Simulation summary

According to DFT-r2SCAN, SiGeO4 in #4 has a min. internuclear distance of 1.602 angstrom.
According to DFT (LDA), a neutral vacant vanadium site (Va_V) in rutile VO2 in #136 (24 atoms/cell) (remark: doubtful) has a N(E) within ~0.4 eV of E_F of 0.408 states/eV per atom.
According to DFT-PBE, a (001) film of Mo (about 8 Å thick) has a calculated E_gap of 0.0 eV.
According to DFT (LDA), an In dopant on a Ti site (In_Ti) in TiO2 in #139 (dopant: In, 12.5%) (remark: doubtful: the moment doesn't fit the electron count, so bands are partly filled on this k-mesh) has a net spin magnetic moment per cell of 0.896 μ_B and a maximum spin magnetic moment on a single atom of 0.120 μ_B.
According to HSE06@PBE, a sheet of Ga2TeSe in P3m1 (2 layers) has a calculated minimum direct energy gap of 1.678 eV. Experiment gives GaTe0.5Se0.5 (alloy, monoclinic, C2/m) a band gap of 1.8 eV (nanostructure, photoluminescence).
At the DFT-PBE level, a (010)-oriented IrPtGeSi surface in #26 (18.2 Å slab) shows a N(E) within ~0.2 eV of E_F of 0.187 states/eV per atom.
At the PW91 level, SnPb2S3 in #71 (remark: doubtful: so small a gap may close between the k-points) shows a calculated E_gap of 0.0 eV.
At the DFT-PBEsol level, a neutral native O interstitial (O_i) in Hf2SnGeO8 in #71 (36 atoms/cell) shows a calculated largest energy gap near the Fermi level of 2.374 eV and a calculated E_gap (HOMO-LUMO) of 2.374 eV.